DFT results

crystal & symmetry & case & method & remark & work function [eV] & measured \\
\hline
ScNi2Zn & P4/mmm & (110) surface, 8.8 Å film & HSE06 & - & 3.97 & - \\
NbWMo4 intermetallic & Cmm2, No. 35 & (100)-oriented surface, 9.5 Å film & PBEsol & - & 4.13 & - \\
YSI & - & Cl substituting for S in a sheet, 1 in 12 & LDA & doubtful & 4.20 & - \\
Ti4Nb2Mo intermetallic & - & thin film exposing the (001) face, about 12 Å thick ({11-20} on the underlying hexagonal axes), with V for the outermost Nb & PBEsol & - & 4.10 & - \\
MnFe3PtPd & - & (110) film, about 8 Å thick (on the ordered crystal's own axes), with Cr for the outermost Mn & PBEsol & doubtful & 5.11 & - \\
Zr3PdZn2 intermetallic & P4/mmm, No. 123 & (101)-oriented surface, 12.5 Å film & r2SCAN & - & 3.95 & - \\
La3FeAl3Si2 (lanthanum iron aluminum silicide) & P-62m, No. 189 & (10-10)-oriented surface, 6.1 Å film & HISS & - & 2.72 & - \\
F2ORe & - & 2D slab & optB88-vdW & - & 7.20 & - \\
IrGe & Pnma & (110) surface, 7.5 Å film & PBEsol & - & 4.82 & - \\
AgAsGa2Se2(100) surface & I-4m2, No. 119 & 10.0 Å film & r2SCAN+D4 & - & 4.50 & - \\
Ag3CuAl3 intermetallic & I4mm, No. 107 & (110)-oriented surface, 4.2 Å film & r2SCAN+rVV10 & - & 4.33 & - \\
IrSi (iridium silicide) & P2_1/c, No. 14 & (010)-oriented surface, 20.5 Å film & r2SCAN+SOC & - & 4.76 & IrSi (Pnma): work function 5.08 eV (photoemission in UHV) \\